Task: estimate the SCAN+rVV10 result for titanium ruthenium iron germanide (TiRuFeGe) (F-43m).
Answer: strong-absorption onset (α = 10 μm⁻¹) 1.453 eV, reflectance (589 nm) 54.27 %, real refractive index (589 nm) 6.139, optical constant k at λ = 589 nm 1.650, real refractive index (193 nm) 1.548 and optical constant k at λ = 193 nm 2.337

Q: What does PET-OMat-S (machine-learned potential) give for A15 V3Pb (Pm-3n)?
A: The lowest optical phonon frequency at Γ (imaginary shown as negative) is 65.85 cm^-1.

Q: What does r2SCAN give for intermetallic Zr2AgAuIn4 (Amm2)?
A: The average volume per atom is 20.8 Å^3/atom.

Task: estimate the BLYP result for barium zirconium oxide (BaZrO3) (I4/mcm).
Answer: formation energy per atom -3.41 eV/atom
Experiment gives BaZrO3 (cubic, Pm-3m) a formation enthalpy of -1769 kJ/mol (298 K).

Task: estimate the WC result for intermetallic Mn3Sn (P6_3/mmc).
Answer: DOS near EF (about ±0.2 eV) 0.917 states/eV per atom, near-EF spin polarization 11.44 % and largest on-site spin moment 1.729 μB
Experiment gives it an ordered moment of 3 μB (for Mn, by neutron diffraction).

Task: estimate the SevenNet-l3i5 (machine-learned potential) result for MgAs2 (Cmce).
Answer: average volume per atom 22.3 Å^3/atom

Task: estimate the SevenNet-l3i5 (machine-learned potential) result for Mg4Ge3Se5Te2 (R3m).
Answer: average volume per atom 23.4 Å^3/atom

Task: estimate the LDA result for platinum cobalt nickel boride (PtCoNi2B4) (Pm).
Answer: calculated E_gap 0.00 eV

Task: estimate the HSE06 result for barium zinc oxide (BaZnO2) (P3_121) (+1% uniaxial deformation along [0001]).
Answer: calculated E_gap 3.93 eV

Q: What does HLE17 give for intermetallic Ni2Au3CuSn6 (P-31m) (+1% biaxial strain parallel to (0001)) (remark: doubtful: the average over energy may be far from the value at the Fermi level itself, and can even change the other way)?
A: The DOS near EF (about ±0.4 eV) is 0.421 states/eV per atom.

Q: What does PET-OMAD-S (machine-learned potential) give for tantalum niobium carbide (Ta5NbC3) (P31m)?
A: The Hill shear modulus is 104.9 GPa, the isotropic Young's modulus in the Voigt–Reuss–Hill (VRH) scheme is 272.2 GPa, the elastic constant C11 is 409.7 GPa, the elastic constant C12 is 111.2 GPa, the elastic constant C13 is 141.4 GPa and the elastic constant C33 is 404.0 GPa.

Q: What does r2SCAN give for intermetallic Y3ZnGa2 (I4/mmm) (-3% biaxial strain parallel to (001))?
A: The cell length a is 4.884 angstrom, the lattice constant c is 22.24 angstrom, the calculated density is 5.904 g/cm³, the nearest-neighbor distance averaged over all atoms is 3.051 angstrom, the minimum distance from Y to its nearest neighbors is 3.040 angstrom and the longest Y bond length in the first coordination shell is 3.091 angstrom.

Task: estimate the PBEsol result for molybdenum silicide (MoSi2) (Pnma).
Answer: reflectance (589 nm) 46.48 %, real refractive index (589 nm) 5.084, optical constant k at λ = 589 nm 0.991, real refractive index (193 nm) 2.369 and optical constant k at λ = 193 nm 3.777
When MoSi2 (C11b, I4/mmm) is measured, the refractive index is 4.778 (single crystal, at 1239.8 nm, in the basal plane, ellipsometry).

Task: estimate the r2SCAN result for Y2Fe17 (R-3m).
Answer: net magnetization 2.17 μB per atom
Measurements on Y2Fe17 (R-3m) find a saturation moment per atom of 1.737 μB (10 K, neutron powder diffraction).

Task: estimate the r2SCAN result for Sn2Ge5Se3Te4 (Cm) (+2% biaxial strain parallel to (100)).
Answer: cell length a 42.23 angstrom, lattice parameter b 4.226 angstrom, lattice constant c 4.624 angstrom, calculated density 5.424 g/cm³, nearest-neighbor distance averaged over all atoms 2.725 angstrom and minimum distance from Ge to its nearest neighbors 2.583 angstrom

Task: estimate the BLYP result for intermetallic Zr2Ni2Cu (C2/c).
Answer: DOS near EF (about ±0.2 eV) 0.888 states/eV per atom

Q: What does PBEsol give for strontium calcium aluminum oxide (SrCaAl2O5) (Cm)?
A: The average volume per atom is 11.9 Å^3/atom.

Task: estimate the r2SCAN result for Cs2RuCl5Br (I4mm) (+0.75% uniaxial deformation along [100]).
Answer: lattice constant c 10.24 angstrom, calculated density 3.708 g/cm³, nearest-neighbor distance averaged over all atoms 2.654 angstrom, minimum distance from Cl to its nearest neighbors 2.339 angstrom, longest Cl bond length in the first coordination shell 2.360 angstrom and average transverse strain -0.206 %

Q: What does PBEsol give for Ag3TlZrS4 (P-43m)?
A: The formation energy per atom is -0.59 eV/atom.

Q: What does r2SCAN+D3(BJ) give for niobium rhenium sulfide (Nb2ReS6) (Cm)?
A: The calculated density is 5.645 g/cm³, the nearest-neighbor distance averaged over all atoms is 2.405 angstrom, the cell length a is 5.632 angstrom, the lattice parameter b is 9.754 angstrom, the lattice constant c is 6.323 angstrom and the lattice parameter β (conventional cell) is 107.1 deg.

Q: What does PBEsol give for calcium ruthenium rhodium oxide (Ca2RuRhO6) (C2/m)?
A: The average volume per atom is 10.9 Å^3/atom.

Task: estimate the PBEsol result for RbMoTeO6 (P-31c).
Answer: average volume per atom 16.9 Å^3/atom

Task: estimate the PBEsol+DMFT result for CrRh3 (Pm-3m) (+2.4% uniaxial strain along [111]).
Answer: largest lasting magnetic moment of any d shell in the paramagnetic regime 2.150 μB and largest instantaneous d-shell magnetic moment 2.928 μB

Q: What does CHGNet 0.3.0 (machine-learned potential) give for lanthanum aluminum fluoride (LaAlF6) (Fm-3m) (under uniaxial strain of +2% in the [110] direction, other dimensions fixed)?
A: The elastic strain energy is 1.959 meV/atom and the stress along the uniaxial loading direction (positive for tension) is 1.646 GPa.